compound; symmetry; system; theory; remark; work function [eV]; expt.
HfPt2Se5Te; Cm; (010) surface, 5.6 Å film; PBEsol; -; 5.1; -
TiWC; P3m1; (11-20) surface, 7.5 Å film; LDA; -; 3.9; -
YNbSe4; P2/m, monoclinic; ultrathin sheet, 2 ML; vdW-DF; -; 5.9; -
ordered NiGe0.5Si0.5; -; slab model of the (010) surface, with a thickness of about 12 Å, orientation given in the ordered crystal's own axes; r2SCAN; -; 4.4; -
Pd; Fm-3m; (111) surface, 6.7 Å film; r2SCAN; -; 5.2; work function 5.67 eV ((111) face, from a review of measurements)
rutile-type iridium(IV) oxide; -; (0 0 1) face, 4.7 Å thick layer; WC; -; 4.8; -
VSSe; P3m1; sheet, 3 layers; LDA; -; 5.2; -
PtNiGeSi; Pmn21; (100) surface, 5.3 Å film; r2SCAN; -; 4.7; -
BiInSe3; -; neutral vacant Se site (next to 1 Bi and 2 In) in a sheet, 20 atoms per supercell; PBE+D3(BJ); doubtful; 4.9; -
Ni3In2Sb2; C2/m, monoclinic; (0 0 1) face, 5.1 Å thick layer; r2SCAN; -; 4.4; -
TiSi; -; (010) film, about 7 Å thick, with Al for the outermost Si; AM05; -; 3.9; -
HfSTe; P3m1; sheet, 1 layer; LDA; -; 5.0; -
Ti2IrNiGe2; Pmn21; (100) surface, 3.9 Å film; PBE; -; 4.4; -
ordered Mo0.75W0.25Si2; Immm, orthorhombic; (0 1 0) face, 7.8 Å thick layer; PBEsol; -; 4.5; -
CrGeTe2; -; slab model of the (10-10) surface, thickness: approx. 11 Å, indexing: ordered cell, substitution: Se for outermost Te; PBEsol; doubtful: the cell may not be fully relaxed; 4.6; -
CoPtGeSi; Pmn2_1, orthorhombic; (1 0 0) face, 3.5 Å thick layer; PW91; -; 4.7; -